DFT results

Compound; Symmetry; Case; Method; Mean atomic volume [Å³/atom]; measured
Ga1 In2 S1 Se2; #156; pressure: 1 GPa; rev-vdW-DF2; 26; -
Ru8 Si1; #139; -2.4% strain applied along the [110] axis; PET-OMat-S (machine-learned potential); 14; -
B5 Bi1 P2 Sb2; #160; -; PET-OMat-S (machine-learned potential); 16; -
burnt lime; #221; -; rigid-ion Morse (force field); 12; CaO (Fm-3m): volume 13.92 Å³/atom (300 K, diffraction)
K2O; R-3m; -; rev-vdW-DF2; 25; K2O (Fm-3m): volume 22.22 Å³/atom (diffraction)
bismuth selenide bromide; #11; -; optPBE-vdW; 34; -
In2GaP2As; Immm; at 5 GPa; PET-OMat-S (machine-learned potential); 19; -
SnTe; I4/mmm; -; MS-B86bl; 33; SnTe (Fm-3m): volume 31.55 Å³/atom (diffraction)
S12 W1 Y6; #148; (0001)-plane biaxial strain: -1.6%; PBEsol; 22; -
L21 Co2MnGa; -; -1.6% strain applied along the [110] axis; PBEsol; 11; -
barium magnesium tetrafluoride; #63; +2% strain applied along the [010] axis; HSE06; 15; unstrained BaMgF4 (Cmc21): volume 14.43 Å³/atom (10 K, diffraction)
Fe4 Mn1 V5; #123; -; PBEsol; 11; -